Computed values

| Crystal | Symmetry | System | experiment | Functional | Remark | Result |
|---|---|---|---|---|---|---|
| ScNi2 | Fd-3m | Cu substituting for Ni, 25% Cu | - | PBE | - | cell length a 6.974 Å; avg. dopant–NN distance (6 neighbors) 2.447 Å; change in average atomic volume 2.401 % |
| Ta2V | Fmmm | (001) surface, 13.3 Å film | - | PBEsol | - | DOS near E_F (about ±0.2 eV) 1.329 states/eV per atom |
| cubic antiperovskite Ca3SiO | - | - | - | MACE-MPA-0 (machine-learned potential) | - | bulk elastic modulus 56 GPa |
| ordered Cd0.5Zn0.5S | P3m1 | - | - | PBE0@PBE | - | theoretical VBM–CBM gap 3.19 eV |
| RbLaO2 | R-3m | neutral O self-interstitial, 28-atom host supercell | - | HSE06@PBE | - | theoretical maximum gap around the Fermi energy 5.004 eV; theoretical HOMO-LUMO gap 5.004 eV |
| ZrSi2-type hafnium digermanide | - | (001) face, film 9.4 angstroms in thickness | - | PET-OMAD-S (machine-learned potential) | - | γ_surf 1.37 J m-2 |
| Ga2AlAs3 | P3m1 | (11-20) face, film 4.0 angstroms in thickness | - | PBEsol | - | ionization energy 5.39 eV |
| α-molybdenum monoboride | - | (110) face, film 4.4 angstroms in thickness | - | PBEsol | - | γ_surf 3.07 J m-2 |
| Nb2O5 | Pmmn | - | Nb2O5 (C2/c): volume = 11.91 Å³/atom (diffraction) | PBEsol | - | volume per atom 13.9 Å3/atom |
| C1b NiMnSb | - | Cu replacing Ni, Cu doping level: 25% | - | LDA (VWN) | - | DOS near E_F (about ±0.4 eV) 0.370 states/eV per atom; total spin magnetic moment of the cell 16.84 μB; maximum local spin moment 3.650 μB |
| niobium phosphide | I4_1md | (110) face, film 5.9 angstroms in thickness | - | PBEsol | - | electron work function 3.87 eV |
| hexagonal zinc telluride | P6_3mc | (10-10) face, film 14.8 angstroms in thickness | ZnTe (F-43m): ionisation energy = 5.79 eV | HSE06@PBE | - | ionization energy 5.61 eV |
| Sn2S2SeTe | P3m1 | - | - | PBE+D3(BJ) | - | cell length a 3.796 Å; cell length c 24.15 Å |
| ordered PbSe0.5Te0.5 | R-3m | (11-20) face, film 9.0 angstroms in thickness | - | r²SCAN | - | electron affinity χ 3.67 eV |
| In2GaAl2As5 | R3m | (11-20) face, film 4.1 angstroms in thickness | - | AM05 | - | electron affinity χ 3.43 eV |
| Pt2Mo-type VNi2 | Immm | (001) surface, 3.8 Å film | - | WC | - | γ_surf 3.48 J m-2 |
| zinc-blende GaSb | F-43m | (110) surface, 4.3 Å film | electron affinity = 4.06 eV (single crystal, (110) face, photoelectric threshold minus gap) | HSE06 | - | electron affinity χ 3.67 eV |
| CsCNS | Pnma | (100) surface, 7.9 Å film | - | rev-vdW-DF2 | - | ionization energy 5.31 eV |
| chalcopyrite cadmium germanium arsenide | - | (110) face, film 4.2 angstroms in thickness | - | PBE | - | ionization energy 5.21 eV |
| Hf4CoIr3Sb4 | P-43m | Bi replacing Sb, 1-in-8 replacement | - | WC | doubtful: it includes the strain energy of another functional's geometry | substitution energy 0.95 eV |
| α-quartz-type carbon dioxide | - | (0001) face, film 4.6 angstroms in thickness | - | PBE | - | electron affinity χ 3.79 eV |
| ordered Si1.5Ge0.5C | Imm2 | - | - | MACE-MPA-0 (machine-learned potential) | - | volume per atom 13.3 Å3/atom |
| magnesium metagermanate | C2/m | - | MgGeO3 (C2/c): volume = 10.88 Å³/atom (293 K, diffraction) | MACE-MPA-0+D3(BJ) (machine-learned potential) | - | volume per atom 10.2 Å3/atom |
| Ge2Si3 | Cm | Mg substituting for Si (next to 1 Ge and 3 Si), 1 in 18 | - | PBEsol | - | substitution energy 1.85 eV |